Calculated properties

Crystal; Space group; Functional; Cell volume per atom [Å3/atom]; measured
Co2O3; R-3c; r2SCAN+U; 8.5; -
monoclinic RbCr(C₂O₄)₂·2H₂O; C2/m, no. 12; r2SCAN+U; 12.2; volume 12.22 Å³/atom (293 K, diffraction)
orthorhombic lithium metatitanate (Li₂TiO₃); Cmc2₁, no. 36; r²SCAN; 11.0; Li2TiO3 (C2/c): volume 8.86 Å³/atom (diffraction)
rhombohedral Cu₂MgMn₃O₈; R3̄m, no. 166; GGA-PBE; 10.3; -